Calculated properties

bcc Au by EAM (force field) => cell volume per atom 17.3 Å3/atom [lab value: Au (Fm-3m): volume = 16.96 Å³/atom (diffraction)]
Nb2AsP (Pc) by PET-OMAD-S (machine-learned potential) => cell volume per atom 16.4 Å3/atom
GeSiS4 (I-4) by r2SCAN => cell volume per atom 23.2 Å3/atom
CsGeI3 (R3m) by r2SCAN => cell volume per atom 44.6 Å3/atom [lab value: volume = 42.79 Å³/atom (293 K, diffraction)]
Mg12Co5Ni (C222) by MACE-MPA-0 (machine-learned potential) => cell volume per atom 17.2 Å3/atom
Mn2Fe2Ni3Pt9 (I4/mmm) by PET-OMat-S (machine-learned potential) => cell volume per atom 14.1 Å3/atom
MoTaV2O8 (Cm, No. 8) by r2SCAN => cell volume per atom 12.7 Å3/atom
ordered Mg0.5Zn0.5O (P4/mmm, No. 123) by RPBE => cell volume per atom 10.3 Å3/atom